Formula  Symmetry  System  observed  Theory  Result
cassiterite (SnO2)  -  -  band gap 3.62 eV (rutile, 298 K)  HISS  calculated electronic band gap at the HISS level 4.02 eV; calculated excess of the smallest direct bandgap over the fundamental bandgap at the HISS level 0.00 eV
monoclinic Rb2DyP5O15  Cc  -  -  at 0 K, r²SCAN  largest component of the clamped Pockels tensor 0.97 pm/V; maximum clamped n³r/ε (ε along the applied field) 0.57 pm/V; n³r^S in the optimum orientation 4.0 pm/V
hexagonal scandium iridium aluminum silicide (Sc3IrAl3Si2)  P-62m  -  -  Eliashberg theory (on r²SCAN's linear response, with PBEsol's spin-orbit correction)  Sommerfeld constant from r2SCAN with any spin-orbit coupling correction included 7.48 mJ/(mol K²); Tc (anisotropic Eliashberg, r2SCAN, any SOC correction included) 0.0 K; λep (r2SCAN, with any SOC correction) 0.28; isotropic Eliashberg Tc (r2SCAN, SOC-corrected where applicable) 0.0 K; product λ⟨ω²⟩ of EPC constant and mean square phonon frequency 198 meV²; r2SCAN logarithmically averaged phonon energy ħω_log, with the spin-orbit coupling correction if any 22.3 meV
1T-LiTiSe2  P-3m1  -  -  r²SCAN+rVV10  shear modulus 41 GPa; elastic modulus (E) 100 GPa
tetragonal magnesium gallium tin nitride (MgGa2SnN4)  I-42m  -  -  rev-vdW-DF2  crystal density 5.48 g/cm^3; decomposition energy (negative if stable) 37 meV/atom
cubic cadmium oxide (CdO)  F-43m  temperature: 300  -  Boltzmann equation in PET-MAD, on a structure that the potential relaxed and DFT didn't  average κL at room temperature (MLIP, BTE) 14.69 W/m·K; lattice thermal conductivity (LTC) along the highest-LTC direction, MLFF-based BTE, 300 K 14.69 W/m·K; MLIP-BTE phonon thermal conductivity at room temperature, minimised over all directions 14.69 W/m·K; ratio of maximum to minimum directional lattice thermal conductivity at room temperature from the Boltzmann transport equation with a machine learning interatomic potential 1.00; average lattice thermal conductivity without isotope scattering at room temperature from the Boltzmann transport equation with a machine-learned interatomic potential 15.21 W/m·K; average phonon linewidth-to-frequency ratio at room temperature from the Boltzmann transport equation with a machine-learned interatomic potential 1.27 %
monoclinic Ho5SiS5  C2/m  (101)-oriented surface  -  DFT-r2SCAN  work function Φ 3.30 eV
tetragonal lanthanum zinc oxide (La2ZnO4)  P42/ncm  temperature: 900, bands: hse06, carriers: electrons, doping: 19  -  phonons at Γ and the response to a field (r²SCAN)  total (electronic + ionic) dielectric constant passed to AMSET 37.1; effective polar-optical-phonon (POP) energy 58 meV
tetragonal CdIn2GeAs4  I-42m  (102)-oriented surface  -  r²SCAN+rVV10  specific surface energy 0.70 J/m²
tetragonal potassium iron oxide (KFeO2)  I-42d  -  KFeO2 (Pbca): volume 15.55 Å³/atom (diffraction)  DFT-r2SCAN  V/N 15.6 Å³/atom
tetragonal Ga2TeS2  I41md  -  -  r²SCAN+rVV10  crystal density 4.32 g/cm^3; decomposition energy (negative if stable) -18 meV/atom; cohesive energy per atom 3.61 eV atom⁻¹
orthorhombic terbium telluride (Tb2Te3)  Fddd  -  -  DFT-r2SCAN  largest principal value of the r2SCAN BTE lattice thermal conductivity tensor at room temperature 2.30 W/m·K
Rb2WSe4  Pnma  -  -  r²SCAN+rVV10  V/N 33.0 Å³/atom
Y4PtTe  Pnma  -  -  DFT-r2SCAN  shear modulus 32 GPa; elastic modulus (E) 82 GPa
Sn2Te  Cmcm  -  -  optB86b-vdW  crystal density 5.56 g/cm^3; decomposition energy (negative if stable) 185 meV/atom; N(EF) 0.16 per eV per atom
Ba5YO6  C2/m  -  -  DFT-r2SCAN  B0 82 GPa